Simulation summary

Crystal, Symmetry, Case, Functional, Remark, Result, experiment
tetragonal Zn₂NiSi, I-4m2, -, r²SCAN, without LO-TO splitting, highest optical phonon frequency at Γ 268 cm⁻¹, -
monoclinic Sn₂Pb₂Se₂TeS, Cm, uniaxially strained by +1.6% along [010], HSE06, -, V/N 29.4 A^3/atom, -
tetragonal HfSi₃C₄, P-4m2, -, evGW@r²SCAN, -, calculated smallest valence-to-conduction band gap at the same k-point 1.724 eV, -
cubic InCo₂Ti, Fm-3m, -, MS2, -, total magnetic moment per atom 0.26 μB per atom, -
trigonal TiCrSi₃C₅, P3m1, +0.5% biaxial strain parallel to (0001), LDA, -, total magnetic moment per atom 0.20 μB per atom, -
orthorhombic W₂NbCN₂, Amm2, -, PBEsol, -, bulk elastic modulus 377 GPa, -
orthorhombic FeMn, Cmmm, -, LDA (VWN), -, total magnetic moment per atom 0.00 μB per atom, -
3R-silver aluminate, -, +1.6% biaxial strain parallel to (10-10), r²SCAN+D4, -, static dielectric constant 10.2, -
2H-gallium(II) sulfide, -, uniaxially strained by +2.25% along [0001], PET-MAD-S 1.6+D3(BJ) (machine-learned potential), -, Tr(κ_L)/3 at 300 K 26.04 W/(m K); lattice thermal conductivity perpendicular to the c axis at 300 K 38.41 W/(m K); c-axis lattice thermal conductivity at 300 K 1.305 W/(m K); average κ_L at 300 K (isotopically pure) 28.09 W/(m K), "unstrained GaS (P63/mmc): thermal conductivity 10 W/(m K) (single crystal, in the basal plane, 295 K, steady-state heat flow)"
cubic calcium metasilicate perovskite, -, +3% biaxial strain parallel to (110), PBEsol, without LO-TO splitting, highest optical phonon frequency at Γ 704 cm⁻¹, -
rhombohedral LuAg₃Br₆, R3, -, LDA, doubtful: it includes the strain energy of another functional's geometry, E_form -1.08 eV atom⁻¹, -
tetragonal K₂NaI₃, I4/mmm, -, PBEsol, -, electron effective mass m* 0.31 m_e, -